First-principles data

Q: What does WC give for Cu3TeS3Cl (No. 160)?
A: The calculated smallest valence-to-conduction band gap at the same k-point is 0.786 eV.

When In0.5Ga0.5P (CuPt-ordered, R3m) at ambient pressure is measured, the band gap is 1.8 eV (298 K, spontaneously ordered sample, approximate value).
Task: estimate the HSE06@PBE result for CuPt-ordered In0.5Ga0.5P (external pressure of 1.5 GPa).
Answer: calculated smallest valence-to-conduction band gap at the same k-point 1.587 eV

Q: What does rev-vdW-DF2 give for CdGeSb2Te5 (No. 156) (remark: doubtful: the gap is so narrow that the bands may be crossed or inverted)?
A: The calculated smallest valence-to-conduction band gap at the same k-point is 0.358 eV.

Experimentally, SnSe (orthorhombic (GeS-type, Pnma)) has a smallest direct gap of 1.07 eV (single crystal, 20 K, photoreflectance).
Q: What does PBE0 give for SnSe (No. 186)?
A: The calculated smallest valence-to-conduction band gap at the same k-point is 1.784 eV.

Q: What does HSE06@PBE give for Ga2Al3Sb2As3 (Cm)?
A: The calculated smallest valence-to-conduction band gap at the same k-point is 1.646 eV.

Q: What does hybrid DFT (HSE06) give for GeSc2SeTe3 (Imm2) (at 1 GPa)?
A: The calculated smallest valence-to-conduction band gap at the same k-point is 0.850 eV.

Experiment gives unstrained AlN (wurtzite, P63mc) a band gap of 6.1 eV (0 K).
Q: What does HSE03 give for AlN ((0001) biaxial strain, ε∥ = +1.5%, ε⊥ = 0)?
A: The calculated smallest valence-to-conduction band gap at the same k-point is 4.937 eV.

Task: estimate the PBE+D3(BJ) result for SnSiO4 (Cmmm) (-2% biaxial strain in the (001) plane).
Answer: calculated smallest valence-to-conduction band gap at the same k-point 2.042 eV

Q: What does GW (G₀W₀@PBEsol) give for antifluorite Li2Te (external pressure of 4 GPa)?
A: The calculated smallest valence-to-conduction band gap at the same k-point is 5.036 eV.

Q: What does HSE06@PBE give for Na2H3CO4F (No. 11) (-1% (010) biaxial strain)?
A: The calculated smallest valence-to-conduction band gap at the same k-point is 7.257 eV.

Q: What does HSE03 give for KScSn2O6 (Amm2)?
A: The calculated smallest valence-to-conduction band gap at the same k-point is 3.548 eV.

When GaCuS2 (I-42d) is measured, the band gap is 2.4 eV.
Task: estimate the HSEsol result for chalcopyrite GaCuS2 (space group Cc before optimization).
Answer: calculated smallest valence-to-conduction band gap at the same k-point 1.889 eV

Task: estimate the DFT-PBEsol result for HfSnPb2O6 (No. 99).
Answer: calculated smallest valence-to-conduction band gap at the same k-point 2.558 eV

In experiments on SnO2 (Pbcn), the band gap is 3.74 eV (film, optical transmission).
Task: estimate the DFT-PBEsol result for columbite-type SnO2.
Answer: calculated smallest valence-to-conduction band gap at the same k-point 1.218 eV

In experiments on La2O3 (C-form, Ia-3), the optical gap is 5.6 eV (film, onset of strong absorption, UV absorption edge).
Task: estimate the HSE06@PBE result for A-type La2O3.
Answer: calculated smallest valence-to-conduction band gap at the same k-point 5.851 eV

Q: What does HSE06@PBE give for ordered Sn0.25Ge0.75O2 (No. 12) (uniaxial strain ε = -0.5% along [001])?
A: The calculated smallest valence-to-conduction band gap at the same k-point is 3.418 eV.

Experimentally, GaN (P63mc) has a band gap of 3.44 eV (direct).
Task: estimate the DFT (LDA) result for GaN (P63/mmc).
Answer: calculated smallest valence-to-conduction band gap at the same k-point 1.796 eV

Q: What does HSE06@PBE give for ordered Mg0.2Cd0.8O (No. 8)?
A: The calculated smallest valence-to-conduction band gap at the same k-point is 1.423 eV.

Q: What does DFT-PBE give for ordered ZnSn0.5Ge0.5N2 (No. 7) (uniaxial strain ε = +1.5% along [001])?
A: The calculated smallest valence-to-conduction band gap at the same k-point is 0.669 eV.

Q: What does HSEsol give for B4N3As (No. 187)?
A: The calculated smallest valence-to-conduction band gap at the same k-point is 0.408 eV.

In experiments on unstrained Si3N4 (P31c), the optical gap is 5.6 eV (powder, diffuse reflectance edge).
Task: estimate the DFT (LDA) result for alpha-Si3N4 (No. 159) (+2.4% (0001) biaxial strain).
Answer: calculated smallest valence-to-conduction band gap at the same k-point 4.090 eV

Q: What does hybrid DFT (HSE06) give for a freestanding sheet of BiSbSeTe2 (in-plane strain: +2%, biaxial)?
A: The calculated smallest valence-to-conduction band gap at the same k-point is 1.373 eV.

Task: estimate the DFT (LDA) result for Ca2H3PO6 (No. 189).
Answer: calculated smallest valence-to-conduction band gap at the same k-point 1.191 eV

Q: What does revTPSS give for GeSi2N4 (R3m) (+3% uniaxial strain along [0001])?
A: The calculated smallest valence-to-conduction band gap at the same k-point is 2.333 eV.